Computed values

| Compound | Space group | System | Functional | Remark | Highest Γ-point phonon frequency [cm⁻¹] | experimental value |
|---|---|---|---|---|---|---|
| MnRh<sub>2</sub> | C2/m | with the lattice vectors of MnPd<sub>2</sub> | r2SCAN | without LO-TO splitting | 196 | - |
| NbCo<sub>2</sub>Pt | Fm-3m | - | SevenNet-0 (machine-learned potential) | without LO-TO splitting | 142 | - |
| L12 Fe<sub>3</sub>Ge | - | +1.6% biaxial strain parallel to (001), zero out-of-plane strain | PBEsol | without LO-TO splitting | 269 | - |
| CdHg<sub>3</sub>STe<sub>3</sub> | Amm2 | (001)-plane biaxial strain: -0.8% | Stillinger-Weber (force field) | without LO-TO splitting | 336 | - |
| ScNbO<sub>4</sub> | Cmc2<sub>1</sub> | - | r2SCAN | without LO-TO splitting | 949 | - |
| Mo<sub>3</sub>Au<sub>2</sub> | I4/mmm | - | HSE06 | without LO-TO splitting | 284 | - |
| PtS | P4<sub>2</sub>/mmc | - | rev-vdW-DF2 | without LO-TO splitting | 463 | - |
| Al<sub>3</sub>InS<sub>6</sub> | Cm | (001)-plane biaxial strain: +1% | r2SCAN | without LO-TO splitting | 514 | - |
| AgAlO<sub>2</sub> | P6<sub>3</sub>/mmc | (0001)-plane biaxial strain: +1% | PBEsol | without LO-TO splitting | 769 | unstrained AgAlO2 (3-layer polytype, R-3m): highest zone-centre phonon = 711 cm⁻¹ (powder, Raman) |
| MgWO4 | I41/a | - | PBEsol | without LO-TO splitting | 884 | MgWO4 (wolframite, P2/c): highest zone-centre phonon = 916.8 cm⁻¹ (single crystal, Raman scattering) |
| KAgAsCl6 | C2 | - | PBEsol | without LO-TO splitting | 285 | - |
| La<sub>6</sub>SbAs<sub>3</sub>Se<sub>2</sub> | C2 | with the lattice vectors of Y<sub>6</sub>SbAs<sub>3</sub>Se<sub>2</sub> | PBEsol | without LO-TO splitting | 236 | - |
| Cs<sub>3</sub>TlF<sub>4</sub> | R3m | +2% biaxial strain parallel to (0001), zero out-of-plane strain | PBEsol | without LO-TO splitting | 208 | - |
| NdCoSi<sub>3</sub> | I4mm | - | PBEsol | without LO-TO splitting | 406 | - |
| Mg<sub>2</sub>Zn<sub>2</sub>SnWO<sub>8</sub> | C2/m | - | SevenNet-l3i5 (machine-learned potential) | without LO-TO splitting | 598 | - |
| Cu<sub>2</sub>PbO<sub>2</sub> | C2/c | - | PBEsol | without LO-TO splitting | 608 | - |